First-principles data

Task: estimate the rVV10 result for monoclinic ordered TiTa₀.₅Nb₀.₅VN₃ (space group #5) (remark: doubtful: it includes the strain energy of another functional's geometry).
Answer: E_f -1.26 eV atom⁻¹

Task: estimate the SevenNet-0 (machine-learned potential) result for triclinic KLi₄TaO₅ (space group #2).
Answer: Debye temperature from elastic constants 447.4 K

Q: What does PBE give for a neutral germanium-on-carbon antisite defect (Ge(C)) in orthorhombic Si₂CGe (space group #31) (periodic cell with 32 atoms)?
A: The average displacement of first-nearest-neighbor atoms away from the defect site is 0.335 angstrom and the largest atomic shift in the host crystal is 0.356 angstrom.

Q: What does PBE0@PBE give for rhombohedral ordered Na₀.₅Li₀.₅TaO₃ (space group #146)?
A: The theoretical bandgap is 5.88 eV.

Q: What does PBE give for a (110) film of Ni₂HgSi (approximately 8 Å thick, indexed in the unit cell of the ordered structure) (remark: doubtful)?
A: The DOS near EF (about ±0.2 eV) is 0.430 states/eV per atom.

Q: What does r²SCAN+SOC give for antimony replacing silicon (Sb(Si)) (next to 2 Co and 2 Ni) in orthorhombic CoNi₂Si₆ (space group #71) (1 of 24 replaced) (remark: doubtful: it includes the strain energy of another functional's geometry)?
A: The energy of substitution is 2.23 eV.

Q: What does PBE give for a (0 1 0)-oriented surface of monoclinic Tl₃AsSe₂S (space group #8) (4.8-Å-thick slab)?
A: The ionisation energy is 4.50 eV.

Task: estimate the PBEsol result for a neutral vacant silicon site (Va(Si)) (site 1 of 2) in monoclinic ordered Ge₁.₅Si₁.₅N₄ (space group #5) (periodic cell with 28 atoms).
Answer: average displacement of first-nearest-neighbor atoms away from the defect site 0.076 angstrom and largest atomic shift in the host crystal 0.187 angstrom

Task: estimate the HSE06@PBE result for a neutral magnesium-on-zinc antisite defect (Mg(Zn)) in cubic ordered Mg₀.₂₅Zn₀.₇₅O (space group #221) (periodic cell with 32 atoms).
Answer: theoretical width of the largest electronic gap close to EF 2.957 eV and theoretical occupied-unoccupied gap 2.957 eV
Experimentally, Mg0.25Zn0.75O (alloy, wurtzite, P63mc) has a band gap of 3.8 eV (film, 300 K, optical absorption).

Q: What does PBE give for a (1 1 0)-oriented surface of tetragonal TiVFe₂ (space group #123) (8.1-Å-thick slab) (remark: doubtful: it includes the strain energy of another functional's geometry)?
A: The surface formation energy is 2.33 J/m^2.

Task: estimate the SevenNet-0 (machine-learned potential) result for tetragonal Ca₂GaTaO₆ (space group #87).
Answer: maximum zone-centre vibrational frequency of the computational cell 816.0 1/cm

Q: What does PBE give for a (0001)-oriented surface of β-trigermanium tetranitride (space group #176) (4.6-Å-thick slab)?
A: The theoretical bandgap is 0.47 eV.

Q: What does PW91 give for a (11-20) film of ordered Ga₀.₅Al₀.₅N (approx. thickness 8 Å, In instead of the outermost Al)?
A: The ionisation energy is 5.51 eV.

Task: estimate the PET-OMat-S (machine-learned potential) result for Ni2AsBi (space group P-6m2).
Answer: E_f -0.08 eV atom⁻¹

Task: estimate the PBE result for tetragonal Ta₂NbB₂ (space group #127).
Answer: E_f -0.67 eV atom⁻¹

Task: estimate the PBEsol result for trigonal Al₃PAs₂ (space group #156).
Answer: theoretical width of the largest electronic gap close to EF 1.256 eV and theoretical occupied-unoccupied gap 1.256 eV

Task: estimate the r²SCAN result for a (0 0 1)-oriented surface of B20 cobalt monogermanide (space group #198) (7.0-Å-thick slab).
Answer: work function φ 4.54 eV

Task: estimate the PBE result for germanium replacing aluminum (Ge(Al)) (site 1 of 2) in monoclinic ordered Ga₀.₂Al₀.₈P (space group #8) (1 of 12 replaced).
Answer: energy of substitution 2.06 eV

Task: estimate the PBE result for a (010) film of TaMo (about 9 Å thick ({110} on the underlying cubic axes), with Nb for the outermost Ta).
Answer: work function φ 4.52 eV

Q: What does PBE+D4 give for a (11-20)-oriented surface of trigonal ordered ZnS₀.₅Se₀.₅ (space group #156) (7.8-Å-thick slab) (remark: doubtful: it includes the strain energy of another functional's geometry)?
A: The surface formation energy is 0.51 J/m^2.

Task: estimate the LAK result for a (10-11)-oriented surface of R8 elemental silicon (19.8 Å thick hydrogen-passivated film).
Answer: conduction band minimum below the vacuum level 3.82 eV

Task: estimate the PBE result for a (0001)-oriented surface of hexagonal K₃P (tripotassium phosphide) (space group #194) (5.1-Å-thick slab).
Answer: avg. NN distance rNN 3.422 angstrom, slab thickness between the outermost nuclei 3.533 angstrom and minimum nearest-neighbour distance 3.312 angstrom

Task: estimate the PBE result for a neutral Fe interstitial in BiFe2AlO6 (space group R3) (40-atom cell, from the pure elements).
Answer: E_f 1.29 eV

Q: What does MACE-MPA-0 (machine-learned potential) give for carbon replacing oxygen (C(O)) in rutile hafnium(IV) oxide (space group #136) (1 of 16 replaced)?
A: The energy of substitution is 8.41 eV.

Q: What does r²SCAN give for tetragonal CdCr₂Se₄ (cadmium selenochromite) (space group #141)?
A: The largest single-site spin moment (m_max) is 3.167 Bohr magnetons.

Q: What does MACE-MPA-0 (machine-learned potential) give for ZrVB4 (space group Immm)?
A: The isotropic shear modulus μ (Hill approximation) is 207.1 GPa, the polycrystalline Young's modulus (Hill) is 480.4 GPa, the maximum zone-centre vibrational frequency of the computational cell is 851.5 1/cm, the excess enthalpy over a mechanical mixture of P6/mmm ZrB₂ and P6/mmm VB₂ is 103.0 meV atom⁻¹, the Poisson's ratio from the Hill-averaged bulk and shear moduli is 0.160 and the longitudinal wave velocity of the polycrystalline aggregate is 9.555 km/s.

Q: What does HSE03 give for rhombohedral NaLiMgMn₃O₈ (space group #160)?
A: The largest single-site spin moment (m_max) is 2.701 Bohr magnetons.

Task: estimate the LDA result for hexagonal Mn₃Sn (space group #194) (remark: doubtful).
Answer: DOS near EF (about ±0.2 eV) 0.992 states/eV per atom and spin polarization around the Fermi energy 3.05 %

Q: What does PBEsol give for a (0 1 0)-oriented surface of monoclinic Li₂MnO₂F (space group #9) (13.1-Å-thick slab)?
A: The avg. NN distance rNN is 1.909 angstrom, the slab thickness between the outermost nuclei is 11.59 angstrom and the minimum nearest-neighbour distance is 1.736 angstrom.

Q: What does LDA give for β-TaNO (space group #14)?
A: The minimum nearest-neighbour distance is 2.001 angstrom.

Task: estimate the r²SCAN+D3(BJ) result for a sheet of monoclinic ordered Hf₀.₈Zr₀.₂Se₂ (space group #12) (2-layer-thick film).
Answer: direction-averaged hole mass mh (harmonic mean) 0.200 m0

Q: What does r²SCAN give for Si substituting for Al in CuPt-ordered GaAlAs2 (space group R3m) (1 in 7) (remark: doubtful: it includes the strain energy of another functional's geometry)?
A: The energy of substitution is 2.26 eV.